DFT results

When delafossite AgInO$_2$ (space group R$\bar{3}$m) is calculated with PBEsol, the stiffness matrix element C33 is 320.7 GPa, the stiffness matrix element C44 is 11.13 GPa and the Poisson's ratio ν$_H$ in the Hill approximation is 0.383.
When GaAlN2 (space group P3m1) (-1% biaxial strain in the (11-20) plane) is calculated with PBEsol, the m$_e$* is 0.24 m_0.
We ran LDA on C$_2$SiW (space group P$\bar{4}$m2) (lattice fixed to that of TiSiC$_2$) and found that its DOS near E$_F$ (about ±0.2 eV) is 0.462 states/eV per atom.
When MoN$_2$V (space group P$\bar{6}$m2) is calculated with PBE, the heat of formation is -0.84 eV/atom.
When CaCuS$_2$ (space group P4/mmm) is calculated with PBEsol (remark: doubtful), the DOS near E$_F$ (about ±0.2 eV) is 0.257 states/eV per atom.
We ran HSE06 on laurite (RuS$_2$) and found that its calculated min. direct gap is 1.954 eV. As measured, it has a smallest direct gap of 1.85 eV.
We ran PBEsol on Al$_3$PtRhRu (space group P4mm) and found that its ρλ figure of merit for basal-plane transport is 16.89 10⁻¹⁶ Ω m², its ρλ along the c-axis is 32.01 10⁻¹⁶ Ω m², its Poisson's ratio ν$_H$ in the Hill approximation is 0.297, its polycrystalline longitudinal elastic wave velocity v$_l$ is 5.922 km/s, its S-wave velocity of the polycrystalline material is 3.182 km/s and its Debye temperature from elastic wave velocities is 444.6 K.
When AsBaLi (space group P$\bar{6}$m2) is calculated with PBEsol, the volume per atom is 26.2 A^3/atom.
We ran MACE-MPA-0 (machine-learned potential) on B2 CuSc and found that its volume per atom is 17.3 A^3/atom. Experiment gives CuSc (Pm-3m) a volume of 17.26 Å³/atom (diffraction).
We ran PBE+D3 on wurtzite ZnS (space group P63mc) (at 7.5 GPa) and found that its m$_e$* is 0.19 m_0. In experiments on ZnS (P63mc) at ambient pressure, the electron mass is 0.28 m_e (experimental value quoted from Madelung's 1992 compilation).
When PdAuCu6 (space group Fm-3m) is calculated with PBEsol, the incompressibility is 174 GPa.
We ran PBEsol on half-Heusler LiZnAs (space group F-43m) (-2% biaxial strain in the (001) plane) and found that its calculated density is 4.938 g/cm^3, its mean nearest-neighbour distance is 2.525 Å, its minimum distance from As to its nearest neighbors is 2.525 Å, its longest As–neighbour distance in the first coordination sphere is 2.525 Å and its out-of-plane strain ε$_⊥$ for the (001) orientation is 1.322 %. Experimentally, unstrained LiZnAs (zincblende, F-43m) has a density of 4.58 g/cm³.